Calculated properties

compound	symmetry	case	functional	result	experiment
triclinic Ca5MgFe4(CO2)2(CO3)12	P-1	-	r2SCAN meta-GGA	volume 11.7 Å³/atom	-
monoclinic FeGeTe3	Pm	-	r²SCAN+rVV10	formation energy -0.02 eV/atom	-
tetragonal SrMgFe2	I4/mmm	-	r2SCAN meta-GGA	formation energy 0.01 eV/atom	-
rhombohedral Ta3B	R-3c	-	r2SCAN meta-GGA	density 14.50 g/cm³; energy above competing phases 325 meV/atom; cohesive energy 7.66 eV/atom; states at Fermi level 0.82 per eV per atom	-
LiPtSb	P63/mmc	-	DFT-LDA	density 10.57 g/cm³; energy above competing phases 35 meV/atom; states at Fermi level 0.31 per eV per atom	-
cubic Lu6Co19Ru4	F-43m	-	r2SCAN meta-GGA	net magnetic moment 1.19 μB/atom	-
orthorhombic PoTeSe	P2_12_12_1	-	rev-vdW-DF2	formation energy 0.04 eV/atom	-
orthorhombic TaGe9	Cmcm	-	r2SCAN meta-GGA	density 6.33 g/cm³; energy above competing phases 59 meV/atom; cohesive energy 4.30 eV/atom; states at Fermi level 0.12 per eV per atom	-
tetragonal BaTa3GaN	P4/nmm	-	r2SCAN meta-GGA	formation energy -0.45 eV/atom	-
LiOH	P4/nmm	-	SCAN	volume 8.7 Å³/atom	volume 9.08 Å³/atom (diffraction)
monoclinic Sn2GeO4	Cc	-	r²SCAN+rVV10	formation energy -1.51 eV/atom	-
triclinic Ta4SnAs5	P1	-	r²SCAN+rVV10	net magnetic moment 0.00 μB/atom	-
tetragonal Zr3Nb2Sn3	I4/m	-	r2SCAN meta-GGA	net magnetic moment 0.00 μB/atom	-
alpha-bismuth trioxide	-	-	r2SCAN meta-GGA	density 9.27 g/cm³; energy above competing phases -44 meV/atom; cohesive energy 3.90 eV/atom	density 9.371 g/cm³ (α (bismite), 298 K, X-ray density), cohesive energy 3.61 eV per atom (heats of formation)
rhombohedral Li3GeS2	R-3m	-	r2SCAN meta-GGA	formation energy -1.18 eV/atom	-
triclinic Hf2Ga2N	P-1	-	r2SCAN meta-GGA	formation energy -0.97 eV/atom	-
orthorhombic Y2MoO5	Immm	-	r2SCAN meta-GGA	formation energy -3.00 eV/atom	-
cubic ruthenium oxide	Pa-3	spin-restricted	r2SCAN meta-GGA	bulk modulus 312 GPa	RuO2 (cubic Pa-3): bulk modulus 399 GPa
orthorhombic SrNi5Si3	Cmcm	-	r2SCAN meta-GGA	density 6.12 g/cm³; energy above competing phases -44 meV/atom; cohesive energy 4.93 eV/atom; states at Fermi level 0.44 per eV per atom	-
orthorhombic Co2BPSe6	Pmn2_1	-	r²SCAN+rVV10	volume 18.0 Å³/atom	-
tetragonal LaFe2Si2	I4/mmm	-	r2SCAN meta-GGA	density 5.94 g/cm³; cohesive energy 5.00 eV/atom; states at Fermi level 0.532 per eV per atom	-
Zn3O2(CO3)	P21	-	r²SCAN+rVV10	formation energy -1.59 eV/atom	-
tetragonal Cu2O2(SeO4)	P4_2/mcm	-	r²SCAN+rVV10	volume 11.9 Å³/atom	-
monoclinic BiCrGeO5	C2/c	-	r²SCAN+U+rVV10	volume 12.2 Å³/atom	-